Pd1 Rh2 (space group Immm) by MACE-MPA-0 (machine-learned potential) => bulk modulus B 216 GPa
RbLiCdSe2 (space group I-4m2) by DFT (PBEsol) => E_f -1.02 eV/atom
Ca1 Cu3 Ti2 (space group P4/mmm) by MS1 => calculated band gap 0.00 eV
Ag1 Se2 Tm1 (space group P-42_1m) by MGGAC (remark: doubtful: the average over energy may be far from the value at the Fermi level itself, and can even change the other way) => electronic DOS in a window of about ±0.2 eV centered on the Fermi energy 0.589 states/eV per atom, electron spin polarization in an energy window around EF -95.61 %
calcite-type ZnCO3, at 3 GPa by DFT-LDA => calculated lowest direct bandgap 4.617 eV
Bi2 O2 Se1 (space group I4/mmm), at 2.5 GPa by r2SCAN meta-GGA => calculated band gap 0.91 eV
BeCd3O4 (space group I-42m) by HISS => calculated lowest direct bandgap 2.575 eV
Mo1 S6 W2 (space group Cm) by r2SCAN+rVV10 => mean atomic volume 18.1 A^3/atom
B2 Mg1 Rh2 (space group I4/mmm) by r2SCAN+rVV10 => calculated band gap 0.00 eV
Cs1 Hg1 Na1 Se2 (space group I-4m2) by DFT (PBEsol) => electron effective mass m* 0.12 m₀
Ga1 Ge2 Sr1 Zn1 (space group I-4m2), on the lattice of SrMgGaGe2 by r2SCAN meta-GGA => electronic DOS in a window of about ±0.2 eV centered on the Fermi energy 0.336 states/eV per atom, direction-averaged Drude plasma frequency 4.782 eV, ħω_p,ab 4.282 eV, c-axis unscreened plasma energy 5.653 eV, product of resistivity and electron mean free path, averaged over directions 17.65 10⁻¹⁶ Ω m², product of resistivity and electron mean free path in the ab plane 21.05 10⁻¹⁶ Ω m²
PbBiO2Cl (space group Cmcm) by PET-MAD-S 1.6 (machine-learned potential) => mean atomic volume 19.8 A^3/atom; vs expt.: volume = 19.49 Å³/atom (diffraction)
Mg2AgInSe4 (space group Cm) by DFT (PBEsol) => mean atomic volume 26.6 A^3/atom
Al2 As3 Ga3 P2 (space group Cm) by r2SCANh => calculated lowest direct bandgap 2.300 eV
CaHfN2 (space group I-42d) by DFT (PBEsol) => softest optical mode frequency at q = 0 (negative if unstable) 167.1 cm-1, average high-frequency dielectric constant 5.923, static refractive index n(0) averaged over directions 2.434
Ge1 K2 Mg1 S4 (space group I-42m) by DFT (PBEsol) => bulk modulus B 28 GPa